Simulation summary

Formula, Space group, Case, measured, Method, Remark, Result
orthorhombic PtSi, Pnma, (101) slab, PtSi (Pnma): work function = 5.4 eV (approximate mid-value of reported values), r2SCAN+rVV10, -, vacuum work function 5.11 eV
Nd2Sn2O7, P21/c, -, Nd2Sn2O7 (Fd-3m): formation enthalpy = -3061 kJ/mol (drop solution calorimetry with the oxides' enthalpies), r2SCAN, -, formation enthalpy -2.59 eV per atom
SrPdTeO6, P312, -, -, r2SCAN, -, G-modulus 48 GPa; modulus of elasticity 126 GPa
NaCl-type GaTe, -, (100) slab, -, r2SCAN+rVV10, -, surface formation energy 0.39 J/m2
InZr3N2, P6_3/mmc, -, -, PBEsol, -, calculated band gap 0.00 eV
Y3ZnN, Pnma, -, -, r2SCAN, -, elongation ratio of the Wulff shape 1.01; flatness of the crystal's equilibrium form 1.02; fractional area of the dominant set of symmetry-equivalent faces on the Wulff polyhedron 28 %; ⟨γ⟩_Wulff 1.36 J/m2; formation energy at a particle size of 5 nm -0.749 eV per atom; sphericity of the equilibrium crystal shape 0.95
Ti2NbGe2, P4/mbm, compare: mixture, -, PBEsol, -, V0 (PBEsol) 15.79 Å³ per atom; PBEsol formation enthalpy ΔHf at 0 K -0.693 eV per atom
PbMg12Cd3Te16, I-43m, -, -, r2SCAN, -, r2SCAN high-frequency relative permittivity 5.65
Bi7CdGe8Te20, P3m1, -, -, r2SCAN+D4, -, calculated band gap 0.00 eV
ilmenite-type NiMnO3, R-3, (0001) surface, -, r2SCAN+U, -, surface formation energy 1.05 J/m2
Sc2CH2, P-3m1, -, -, r2SCAN, -, net magnetic moment μ 0.00 μB per atom
Gd4C2I5, Immm, -, -, r2SCAN, -, formation enthalpy -1.22 eV per atom
In7GaP8, F-43m, interstitial Al, -, "the study of a defect (r2SCAN+rVV10, against HSE06's band edges)", -, "defect formation energy E_f (EF at midgap, most favorable chemical potentials) 2.60 eV; ΔEf of the interstitial (EF at mid-gap, μ of the pure element) 1.84 eV"
stannite Cu2ZnGeSe4, I-42m, (112) surface, -, r2SCAN, -, surface formation energy 0.47 J/m2
Pd7Ge, Fm-3m, (111) slab, -, the study of adsorption in HSE06+D4 (starting from r2SCAN's structures), -, sulfur adsorption energy E_ads at the HSE06-D4 level -1.85 eV
Sr2Rh3Ga9, C2/c, "neutral vacant Ga site, Ga-rich conditions", -, r2SCAN, -, E_f 1.29 eV
TlSn2Br5, I4/mcm, -, -, r2SCAN+rVV10, -, formation enthalpy -0.88 eV per atom
Cs2Ti5O11, C2/m, -, -, r2SCAN+U, -, volumetric mass density 3.98 g/cc; signed distance to the hull of all other phases (positive above) 2 meV atom⁻¹
Na2PdSe2, Cmc2_1, start: r²SCAN, -, G0W0 from r2SCAN, -, smallest direct quasiparticle gap from G0W0 on top of r2SCAN 2.30 eV; difference between the direct and fundamental band gaps (G0W0 from r2SCAN) 0.53 eV
gamma-InSe, R3m, -, smallest direct gap = 1.35 eV (rhombohedral), HSE06, -, calculated minimum direct band gap 1.15 eV
4H-SnSe2, -, -, SnSe2 (P-3m1): band gap = 1.03 eV, G0W0 from r2SCAN, -, calculated G₀W₀ gap 0.90 eV
Nb3Sb2Te5, I-43m, -, -, r2SCAN, -, formation enthalpy -0.47 eV per atom
CoCu3Ga6, P3m1, -, -, RPBE, relaxed again to a volume 8% larger than its try's, Ead of N using RPBE 0.85 eV
IrN2, P21/c, interstitial H, -, a hydrogen-like model (on r2SCAN's band mass), a hydrogen-like estimate, "donor ionization energy 0.07 eV; trap depth of the deepest defect level, relative to the nearest band edge 0.07 eV"
monoclinic GaAlO3, C2/m, (100) slab, -, r2SCAN+rVV10, -, ionization potential (IP) 7.12 eV
Cs2SnTe4, Pnma, -, -, HSE06, -, calculated band gap 1.20 eV
La2BiN, P4/nmm, -, -, r2SCAN, -, pressure coefficient of the highest zone-center phonon frequency 4.82 cm⁻¹ per GPa; Grüneisen constant of the highest-wavenumber vibration at the Brillouin zone centre 0.60; pressure slope dν/dP of the highest-wavenumber Raman band 4.82 cm⁻¹ per GPa; lowest mode Grüneisen parameter among Γ-point phonons above 50 cm⁻¹ -2.28; bulk modulus B under hydrostatic conditions 59 GPa; highest Γ-point phonon frequency without LO–TO splitting 474 cm^-1
HfZr4N4, I4/m, -, -, PBEsol, -, V/N 13.1 Å³ per atom
AlWO4, C2/m, -, -, "r2SCAN+U, harmonic", -, "lowest optical phonon frequency at Γ from r2SCAN+U (negative if imaginary) 158 cm^-1; ω_max(Γ) (r2SCAN+U, no LO-TO splitting) 895 cm^-1; lowest vibrational frequency among modes that double the unit cell (r2SCAN with Hubbard U, negative for an unstable mode) 81 cm^-1; frequency of the most unstable phonon mode from r²SCAN+U (negative, or 0 if all modes are stable) 0 cm^-1; maximum phonon frequency ω_max calculated with r²SCAN+U 912 cm^-1; average vibrational frequency from r2SCAN with a Hubbard U correction 445 cm^-1"
Li2C2O4, P21/c, -, -, "the study of doping limits (r2SCAN, against HSE06's band edges)", -, "EC − EF at the n-type doping limit 1.39 eV; Fermi-level limit for hole doping, measured upward from the top of the valence band 1.86 eV"
Sc2HfN3, Immm, -, -, r2SCAN, -, bulk modulus 236 GPa
Zr8BN7, Fm-3m, -, -, r2SCAN, -, V/N 12.4 Å³ per atom